Task: estimate the DFT (r2SCAN) result for HfO6P2 (P2_1, No. 4).
Answer: calculated density 4.36 g/cm³, E_hull (compound itself excluded from the hull) 80 meV atom⁻¹ and crystal binding energy relative to isolated atoms 6.10 eV atom⁻¹

Task: estimate the DFT (r2SCAN) result for the (103) surface of CsP2Pd2 (I4/mmm, No. 139).
Answer: E_vac − EF 3.8 eV

Task: estimate the MPB, on r²SCAN with the gap of HSE06 result for BeRuSi (Fdd2, No. 43).
Answer: minimum center-to-center spacing of two waveguides at a wavelength of 1550 nm 732 nm

Q: What does DFT (r2SCAN) give for Be2Al (P63/mmc)?
A: The cell volume per atom is 10 Å^3/atom.

Q: What does DFT (r2SCAN) give for the (10-12) surface of Be15LiPd2 (P3m1, No. 156)?
A: The specific surface energy is 2.2 J/m².

Q: What does DFT (r2SCAN) give for Al6O19P4 (C2, No. 5)?
A: The high-frequency dielectric constant is 2.35, the lowest Γ-point optical vibrational wavenumber is 43 cm^-1 and the frequency of the highest optical mode at the Γ point (LO–TO splitting included) is 1241 cm^-1.

Task: estimate the DFT (r2SCAN) result for ordered CeTa1.5Nb1.5S6 (R32, No. 155) (remark: the magnetic order is undecided).
Answer: largest site-resolved magnetic moment 1.02 Bohr magnetons and saturation magnetization 0.00 T

Task: estimate the hybrid DFT (HSE06) result for P6PdPt2 (Pbca, No. 61).
Answer: calculated electronic band gap 1.1 eV

Q: What does DFT (r2SCAN) give for C4Cd3Ti7 (R-3m, No. 166)?
A: The phonon contribution to the resistivity at T = 300 K along the best-conducting axis is 17.02 uOhm cm, the resistivity anisotropy ρ_max/ρ_min is 14.25, the r2SCAN electron-phonon resistivity at 77 K in the Ziman approximation is 3.03 uOhm cm, the phonon-limited (1/ρ)(dρ/dT) at T = 300 K from r2SCAN is 0.412 % per K, the Drude relaxation time at 300 K (r2SCAN) is 17.6 fs and the ħω_p (r²SCAN) is 3.36 eV.

Task: estimate the hybrid DFT (HSE06) result for Be5N6Si2 (C2, No. 5).
Answer: calculated smallest direct gap 4.15 eV, calculated density 3.09 g/cm³ and E_hull (compound itself excluded from the hull) 34 meV atom⁻¹

Q: What does DFT (r2SCAN) give for KNa3Ba4Mg4Ga4Se16 (I-4)?
A: The cell volume per atom is 28 Å^3/atom.

Task: estimate the r²SCAN+U result for BaMn2O5Y (P4/nmm, No. 129).
Answer: largest site-resolved magnetic moment 3.88 Bohr magnetons, saturation magnetization 0.00 T, absolute DOS spin polarization at EF 0.00 % and energy gain of the FM state over the most stable alternative spin configuration -76 meV per magnetic atom
As measured, it has an ordered moment of 2.91 μB (for Mn, powder neutron diffraction) and a saturation moment per atom of 0.1056 μB (powder, magnetization).

Q: What does DFT (r2SCAN) give for Cu2InSc2 (P4/mbm, No. 127)?
A: The calculated electronic band gap is 0.0 eV.

Q: What does DFT-PBEsol give for Li3Co4Si8 (Pm-3m)?
A: The total magnetic moment per atom is 0.0 μB per atom.

Q: What does PBE0 give for Ba5O21Si8 (C2/c, No. 15)?
A: The cell volume per atom is 16 Å^3/atom.
Experiment gives it a volume of 15.52 Å³/atom (diffraction).

Task: estimate the DFT (r2SCAN) result for ordered Hg0.75Zn0.25S (I-42m, No. 121).
Answer: total magnetic moment per atom 0.0 μB per atom